Simulation summary

compound, symmetry, functional, energy of formation [eV/atom], experiment
BaZrGe2O7, "C2, #5", DFT-r2SCAN, -2.62, -
Na2YScS4, P2/m, DFT-r2SCAN, -2.07, -
Ce2PdGa10, "I4/mmm, #139", DFT-r2SCAN, -0.55, -
FeCoNi, "I4mm, #107", DFT-r2SCAN, -0.04, -
Nb2V4Sn3C3, "C2/c, #15", DFT-r2SCAN, -0.40, -
Tb2Fe17C3, R-3m, DFT-r2SCAN, -0.06, -
Sc5AuAl4, "P4/mmm, #123", DFT-r2SCAN, -0.54, -
PtInGe, "C2/m, #12", DFT-r2SCAN, -0.43, -
K2PtH6, "Fm-3m, #225", DFT-r2SCAN, -0.48, -
Cu3Co(OH)6Cl2, C2/m, r2SCAN+U, -1.04, -
Zr2RuPdSb2, "I-42d, #122", DFT-r2SCAN, -0.92, -
ErGa3, Pm-3m, DFT-r2SCAN, -0.55, "formation enthalpy = -206.4 kJ/mol, or -0.5348 eV/atom (high-temperature direct synthesis calorimetry)"
Tl3Cr2Cl9, P63/mmc, r2SCAN+U+rVV10, -1.35, -
Zr2Ta3Rh, "P63/mmc, #194", DFT-r2SCAN, -0.30, -
La2InSb, Cmcm, r2SCAN+rVV10, -1.05, -
β-TlReO4, -, DFT-r2SCAN, -1.66, -